DFT results

| formula | space group | functional | longitudinal speed of sound [km/s] | transverse speed of sound [km/s] | Debye temperature [K] | lab value |
|---|---|---|---|---|---|---|
| skutterudite cobalt triantimonide | - | revPBE | 4.60 | 2.77 | 314 | longitudinal speed of sound = 4.59 km/s (skutterudite), transverse speed of sound = 2.83 km/s (skutterudite, 298 K, 99% dense), Debye temperature = 307 K (skutterudite, 298 K, from elastic constants, 99.5% dense) |
| alpha-iron | - | AM05 | 6.53 | 3.51 | 525 | longitudinal speed of sound = 5.95 km/s (polycrystal, 295 K), transverse speed of sound = 3200 m/s, Debye temperature = 453 K (calorimetric, fitted to heat capacity curve) |
| CuFeS2 | I-42d | AM05 | 4.88 | 2.21 | 287 | longitudinal speed of sound = 4.72 km/s (tetragonal chalcopyrite, ceramic, 300 K, ultrasonic 5 MHz transducer), transverse speed of sound = 2.536 km/s (tetragonal chalcopyrite, ceramic, 300 K, ultrasonic 5 MHz transducer), Debye temperature = 319 K (tetragonal chalcopyrite, ceramic, 300 K, from elastic constants, derived from ultrasonic sound velocities) |
| alpha-scandium | - | rev-vdW-DF2 | 5.70 | 3.28 | 376 | longitudinal speed of sound = 5.57 km/s (polycrystal, transducer transit time), transverse speed of sound = 3.07 km/s, Debye temperature = 359 K |